Calculated properties

GAM gives LaIrZn (No. 187) (remark: doubtful: it relaxed to a cell whose proportions differ from the given one's by over 8%) an atomic volume of 22.7 A^3/atom.
PET-OMAD-S (machine-learned potential) predicts that the In2GaN3 (10-10) surface (No. 164) (5.5 Å thick layer) has a surface energy of 1.84 J m⁻².
DFT-LDA predicts that Pd substituting for Ni (next to 12 Ni) in CoNi7 (No. 225) (1 out of 28) has a DOS within ~0.4 eV of EF of 1.420 states/eV per atom, an electron spin polarization in an energy window around EF of -64.62 %, a net spin magnetisation per cell of 24.02 μ_B and a maximum local spin moment of 1.699 μ_B.
HSE12s predicts that a (11-20) slab of KNaGe2As2 (ca. 8 Å thick, outermost sodium exchanged for silver) (remark: doubtful: the cells may differ in a second way, such as a distortion that only some of them made, so their differences needn't come from the stated change) has an electron affinity of 2.67 eV.
DFT-LDA predicts that Pb substituting for In in Ca2Zn2In (No. 127) (1 out of 6) has a DOS within ~0.4 eV of EF of 0.598 states/eV per atom.
HSE06 hybrid DFT gives Sb substituting for Sn in Au4Sn3 (I-43d) (1 in 12) a substitution energy of 0.28 eV.
HSE06+D3(BJ) gives Pb substituting for Ge in orthorhombic CuGeO3 (No. 51) (1 out of 8) (remark: not the ground state) a computed largest energy gap near the Fermi level of 2.212 eV, a computed energy gap between occupied and unoccupied states of 2.212 eV, a net spin magnetisation per cell of 8 μ_B and a maximum local spin moment of 0.777 μ_B. When undoped CuGeO3 (Pmma) is measured, the optical gap is 3.5 eV (roughly, at an unstated temperature, from the absorption edge).
r2SCAN+rVV10 predicts that the Mg3IrGa3Ge2 (10-10) surface (No. 189) (17.7 Å thick layer) (remark: doubtful: it includes the strain energy of another functional's geometry) has a surface energy of 0.98 J m⁻².
GGA-PBEsol predicts that the Pb2TaRuO6 (11-20) surface (No. 148) (11.3 Å thick layer) has a surface energy of 1.27 J m⁻².
AM05 gives Ru substituting for Rh in RhBO3 (R-3c) (1 in 8) a net spin magnetisation per cell of 0.999 μ_B and a maximum local spin moment of 0.712 μ_B.
r2SCAN+SOC gives the InGa4P4As (0 1 0) surface (No. 8) (5.9 Å thick layer) (remark: doubtful: it includes the strain energy of another functional's geometry) a surface energy of 0.85 J m⁻².
DFT-LDA gives Mg2Sc3Ni3 (P63/mcm) a DOS within ~0.4 eV of EF of 0.812 states/eV per atom.
HSE06 hybrid DFT predicts that the Au2Ag7 (10-10) surface (No. 189) (20.6 Å thick layer) has a computed energy band gap of 0.00 eV.
r2SCAN+SOC predicts that Zr8Ga4B3C (No. 166) (remark: doubtful: it includes the strain energy of another functional's geometry) has a formation energy of -0.62 eV/atom.
HSEsol gives Y5N (R-3m) a computed energy band gap of 0.00 eV.
HSE06 hybrid DFT predicts that Au substituting for Pt in MoPtNi2 (Pnma) (1 in 8) has a DOS within ~0.4 eV of EF of 0.511 states/eV per atom.